Calculated properties

Compound & Symmetry & Case & Theory & Atomic volume [Å³/atom] & observed \\
\hline
LaNiGa2 & Cmmm & at 9 GPa & PBEsol & 17.7 & - \\
trigonal In$_{2}$GaAlN$_{4}$ & P3m1 & - & PBEsol & 13.2 & - \\
trigonal Sn$_{3}$N$_{4}$ & P31c & - & r2SCAN & 16.9 & - \\
Cd3S2Se & C2/m & -3.6% biaxial strain in the (001) plane & PBEsol & 19.9 & - \\
monoclinic LiFe$_{11}$O$_{17}$ & Cm & - & PBE+U & 13.0 & - \\
monoclinic AlIn$_{5}$NAs$_{5}$ & Pm & - & MACE-MPA-0 (machine-learned potential) & 25.6 & - \\
Cd4SSeTe2 & #6 & - & SevenNet-0 (machine-learned potential) & 32.1 & - \\
monoclinic ZrSnS$_{4}$ & P2/m & under 4 GPa pressure & PBE+D3(BJ) & 20.4 & - \\
rhombohedral RuRh & R$\bar{3}$m & - & SCAN & 13.6 & - \\
hexagonal Ba$_{2}$Cu$_{2}$PSb & P$\bar{6}$m2 & ε$_{biax}$ = +1% in the (0001) plane & PBEsol & 25.9 & - \\
InGaAl2P4 & #160 & -1.5% [0001] uniaxial strain & PET-OMat-S+D3(BJ) (machine-learned potential) & 21.3 & - \\
triclinic LiGaMo$_{2}$O$_{8}$ & P$\bar{1}$ & ε$_{biax}$ = -2.4% in the (010) plane & r2SCAN & 12.6 & unstrained LiGaMo2O8 (P-1): volume 12.93 Å³/atom (293 K, diffraction) \\
orthorhombic WAsO$_{5}$ & Pnma & - & PBEsol & 15.3 & - \\
rhombohedral MgZn$_{4}$S$_{3}$Se$_{2}$ & R3m & - & AM05 & 21.9 & - \\
rock-salt SnTe & Fm-3m & at 1 GPa & PET-OMat-S (machine-learned potential) & 32.1 & SnTe (Fm-3m) at ambient pressure: volume 31.45 Å³/atom (diffraction) \\
monoclinic NbMoAs$_{4}$ & Cm & uniaxially strained by -1.2% along [010] & r2SCAN & 17.5 & - \\